DFT results

* Sc4ZrAg (P4/mmm), +2.4% biaxial strain in the (001) plane, other dimensions held: r²SCAN mean NN distance 3.108 Å, d_min(Zr–first shell) 3.234 Å, first-shell Zr bond distance (max.) 3.318 Å
* La4GeP2Se (Imma): GGA-PBEsol DOS within ~0.4 eV of E_F 0.346 states/eV per atom, ΔE relative to the P2/m configuration 0.181 meV per atom
* V6AlGa (P-4m2): GGA-PBEsol cell parameter a 4.771 Å, lattice constant c 9.349 Å, calculated density 6.280 g/cm³, mean NN distance 2.398 Å, d_min(V–first shell) 2.292 Å, first-shell V bond distance (max.) 2.936 Å
* Mg2CdZnO4 (P3m1), -1.2% biaxial strain in the (0001) plane: GGA-PBEsol (remark: doubtful) direction-averaged optical dielectric constant 4.489, mean long-wavelength refractive index 2.119
* BaSrTi2O6 (P4/mmm): SevenNet-0 (machine-learned potential) average volume per atom 12.7 Å³ per atom
* AlNbO4 (Cmcm): SevenNet-l3i5 (machine-learned potential) G_Hill 40.30 GPa, Hill-averaged Young's modulus 105.1 GPa, Poisson's ratio (Hill) 0.304, longitudinal sound velocity v_l (polycrystalline) 5.884 km s⁻¹, v_t (polycrystal) 3.123 km s⁻¹, θ_D^el 449.9 K
* Sr2Ni4Si3 (I-4m2): PET-OMat-S (machine-learned potential) enthalpy of formation -0.36 eV per atom
* WNi2 (C2/m): GGA-PBEsol (remark: without LO-TO splitting) ω_max(Γ) 254 cm⁻¹
* UNi4Zn (F-43m), +0.8% biaxial strain in the (001) plane: SevenNet-l3i5 (machine-learned potential) average volume per atom 13.5 Å³ per atom
* TcCuF6 (R-3), -0.75% biaxial strain in the (0001) plane: GGA-PBEsol average volume per atom 12.2 Å³ per atom
* CaSnBi2O8 (Cmmm): SevenNet-l3i5+D3(BJ) (machine-learned potential) (remark: without LO-TO splitting) ω_max(Γ) 644 cm⁻¹
* W2MoSe2Te4 (P3m1): HSE computed energy band gap 0.63 eV
* VCrFe4Pt18 (I4/mmm), -2.4% biaxial strain in the (001) plane, other dimensions held: r²SCAN (remark: not the ground state) magnetic moment 0.98 μB/atom
* B2 VRu (Pm-3m), started as CsCl type: mBEEF average volume per atom 13.2 Å³ per atom; vs expt.: volume = 13.50 Å³/atom (diffraction)
* CaLaPTe (R3m): HSE06+SOC computed energy band gap 1.09 eV
* Pb2ZnMoO6 (I4/m): HSE computed E_g (direct) 3.310 eV
* NbMo3S4Se4 (P-6m2): rev-vdW-DF2 average volume per atom 19.4 Å³ per atom
* hexagonal ZrO, +1% biaxial strain in the (0001) plane: DFT-LDA DOS within ~0.2 eV of E_F 0.073 states/eV per atom
* B2 CoGa, at 15 GPa: DFT-LDA average volume per atom 10.5 Å³ per atom; vs expt.: CoGa (Pm-3m) at ambient pressure: volume = 11.98 Å³/atom (diffraction)
* Nb2GaC MAX phase (P6_3/mmc), -0.5% uniaxial strain along [0001]: HISS+SOC DOS within ~0.2 eV of E_F 0.334 states/eV per atom, energy relative to the unstrained structure 0.286 meV per atom, applied uniaxial stress (σ > 0 for tension) -1.091 GPa
* Ru2Rh3Ag3 (Pmm2): HSE (remark: doubtful: it includes the strain energy of another functional's geometry) enthalpy of formation 0.34 eV per atom
* Zn5SeTe4 (Cm), +3% uniaxial strain along [001]: Stillinger-Weber (force field) average volume per atom 27.5 Å³ per atom
* Fe5GaPb2 (I4/mmm): DFT-LDA average volume per atom 14.2 Å³ per atom
* GeSi3O8 (P2/m): rigid-ion Morse (force field) average volume per atom 8.6 Å³ per atom
* Cu2ZnCl4 (I-42m): HSE enthalpy of formation -0.92 eV per atom
* L10 FeNi (P4/mmm), -1.2% uniaxial strain along [001]: PBEsol+DMFT largest persistent d-electron local moment in the paramagnet 2.078 μ_B, largest unscreened (instantaneous) d-shell local moment 2.498 μ_B
* Hf4TeS (Amm2): r2SCAN-L computed energy band gap 0.00 eV
* HfAu4 (I4/mmm): r²SCAN enthalpy of formation -0.36 eV per atom
* CuAl8 (I4/mmm), -1% biaxial strain in the (001) plane: r²SCAN cell parameter a 8.297 Å, lattice constant c 3.959 Å, calculated density 3.405 g/cm³, mean NN distance 2.716 Å, d_min(Cu–first shell) 2.728 Å, first-shell Cu bond distance (max.) 2.750 Å
* Ca2Zn4AlGa3 (C222): HSE enthalpy of formation -0.31 eV per atom
* Mg2Cu (P-3m1): r²SCAN DOS within ~0.2 eV of E_F 0.328 states/eV per atom
* SrVF6 (R-3m), spins ferromagnetic: TASK highest spin moment of any atom 1.042 μ_B